DFT results

| compound | symmetry | experiment | functional | remark | lattice constant a [Å] | cell length b [Å] | c lattice constant [Å] |
|---|---|---|---|---|---|---|---|
| TiOCl | Pmmn | a = 3.789 Å (orthorhombic layered, 293 K, powder x-ray diffraction, on the paper's own axes) | RPBE | it relaxed far from the starting structure | 3.302 | 4.064 | 9.186 |
| α-CuSCN | - | a = 6.662, b = 10.994, c = 7.224 Å (diffraction, on the paper's own axes) | OFR2 | - | 6.523 | 10.942 | 7.112 |